Simulation summary

| crystal | space group | case | measured | method | remark | result |
|---|---|---|---|---|---|---|
| Y2Sc3InN6 | C2/m | - | - | PBE | - | average distance from the In site to its 6 nearest neighbors 2.392 Å |
| SnSi3O8 | R3m | - | - | MACE-MPA-0 (machine-learned potential) | - | lowest zone-center optical phonon frequency (negative if imaginary) -211.4 cm^-1 |
| gallium(III) arsenide | - | - | band gap 1.42 eV (300 K, bulk) | GW (G0W0@LDA) | - | computed Eg^dir 0.938 eV |
| wurtzite indium(III) antimonide | - | ε_biax = +1% in the (0001) plane | unstrained InSb (F-43m): highest zone-centre phonon 179.5 cm⁻¹ (300 K, THz-TDS and far-FTIR reflectivity) | LDA | without LO-TO splitting | top zone-centre optical mode 176 cm^-1 |
| Rb2SnBr3I3 | Fmm2 | on the lattice of Cs2SnBr3I3 | - | HSEsol | - | computed Eg^dir 1.324 eV |
| tetragonal AgAl₃ | P4/mmm, No. 123 | ε_biax = -1% in the (001) plane | - | EAM (force field) | - | E(ε) − E(0) 1.094 meV per atom; average in-plane stress (σxx + σyy)/2 (tensile > 0) -1.070 GPa |
| PbS | - | sheet, on the lattice of PbSe | - | PET-MAD-S 1.6 (machine-learned potential) | without LO-TO splitting | top zone-centre optical mode 292 cm^-1 |
| InAl3O6 | R3 | - | - | SevenNet-0 (machine-learned potential) | - | single-crystal elastic constant C44 84.48 GPa; Poisson's ratio (Hill) 0.287; longitudinal acoustic velocity (polycrystalline average) 8.047 km s⁻¹; transverse elastic wave velocity in the polycrystal 4.397 km s⁻¹; Debye temperature derived from elastic moduli 684.3 K |